r2SCAN run on tetragonal LiLa2P2 [P4/nmm, #129] finished: mean atomic volume = 23.9 Å^3/atom
PBE run on cubic Ra2ScPaO6 [Fm-3m, #225] finished: mean atomic volume = 16.4 Å^3/atom
r2SCAN+rVV10 run on monoclinic TlFe2VS4 [Cm, #8] finished: mean atomic volume = 24.4 Å^3/atom
vdW-DF3-opt2 run on SrI2 [Pbcn] finished: mean atomic volume = 45.6 Å^3/atom; vs experiment: SrI2 (Pbca): volume 41.45 Å³/atom (diffraction)
r2SCAN run on monoclinic MgSn2F6 [P2_1/c, #14] finished: mean atomic volume = 16.3 Å^3/atom
r2SCAN run on rhombohedral RbAgF6 [R-3, #148] finished: mean atomic volume = 15.6 Å^3/atom
r2SCAN run on Sc4Ir7Si6 [Im-3m] finished: mean atomic volume = 15.2 Å^3/atom
r2SCAN run on cubic Li3Bi finished: mean atomic volume = 18.8 Å^3/atom
r2SCAN+D4 run on triclinic WAsOF7 [P1, #1] finished: mean atomic volume = 14.9 Å^3/atom
r2SCAN+U run on tetragonal Rb2NiF5 [P4/mmm, #123] finished: mean atomic volume = 18.0 Å^3/atom
r2SCAN+U run on orthorhombic Li2MnO3 [Fddd, #70] finished: mean atomic volume = 8.2 Å^3/atom; vs experiment: Li2MnO3 (C2/m): volume 8.24 Å³/atom (diffraction)
r2SCAN run on monoclinic Nb3V3O13 [Cm, #8] finished: mean atomic volume = 12.7 Å^3/atom
r2SCAN+rVV10 run on cubic Cs2TlBi [Fm-3m, #225] finished: mean atomic volume = 44.8 Å^3/atom
r2SCAN run on orthorhombic LiFeSiO4 [Imma, #74] finished: mean atomic volume = 9.1 Å^3/atom
r2SCAN run on orthorhombic EuWC2 [Pnma, #62] finished: mean atomic volume = 14.0 Å^3/atom
r2SCAN run on hexagonal Ca2Ir3Al [P6_3/mmc, #194] finished: mean atomic volume = 17.7 Å^3/atom
r2SCAN run on monoclinic Cs2RbBiF6 [P2_1/c, #14] finished: mean atomic volume = 23.3 Å^3/atom; vs experiment: Cs2RbBiF6 (Fm-3m): volume 22.96 Å³/atom (diffraction)
r2SCAN run on CaMg2GaN3 [P63/mmc] finished: mean atomic volume = 12.6 Å^3/atom
r2SCAN+U run on MnFeO3 [Cc] finished: mean atomic volume = 10.2 Å^3/atom
PBE run on cubic LaIr [Pm-3m, #221] finished: mean atomic volume = 23.3 Å^3/atom
r2SCAN run on rhombohedral RbTaN2 [R-3m, #166] finished: mean atomic volume = 14.6 Å^3/atom
r2SCAN+rVV10 run on CdZnS2 [I-42d] finished: mean atomic volume = 22.0 Å^3/atom
r2SCAN run on rhombohedral FePd(CN)2 [R-3m, #166] finished: mean atomic volume = 11.6 Å^3/atom
r2SCAN run on LiCaC2N [P1] finished: mean atomic volume = 12.5 Å^3/atom